How well do first-principles methods describe half-Heusler TaFeSb?

Lattice constant a. Calculations give 5.917 Å with r²SCAN, 5.953 Å with PBE and 5.888 Å with PBEsol. Measurements give 5.938 Å (cubic half-Heusler, ceramic, powder XRD).

Lattice thermal conductivity at 300 K. Calculations give 28.01 W/(m K) with Boltzmann equation in PET-MAD, on a structure that the potential relaxed and DFT didn't, by the Boltzmann equation in a learned potential, 28.92 W/(m K) with PBEsol, 27.31 W/(m K) with PET-OMat-S+D3(BJ) (machine-learned potential), 23.35 W/(m K) with PET-OMat-S (machine-learned potential), 30.84 W/(m K) with r²SCAN and 31.01 W/(m K) with Boltzmann equation in r2SCAN. Measurements give 8.8 W/(m K) (thermal conductivity, polycrystal, 295 K, laser flash).

Mean speed of sound. Calculations give 3.26 km/s with r²SCAN. Experiment gives 2.907 km/s (polycrystal, 300 K, ultrasonic pulse-echo).

Band gap. Calculations give 0.86 eV with PBE, 0.86 eV with PBEsol, 0.58 eV with GW (G0W0 from PBE), 0.80 eV with PBEsol+DMFT, 0.83 eV with LDA, 2.31 eV with PBE0, 1.08 eV with r²SCAN, 1.42 eV with HSE03, 1.08 eV with r2SCAN+rVV10, 0.78 eV with GW (G0W0 from LDA), 1.25 eV with LAK, 1.08 eV with SCAN, 0.66 eV with GW (G0W0 from PBEsol) and 1.59 eV with HSE06. In the lab it is 0.53 eV (room-temperature FTIR reflectance).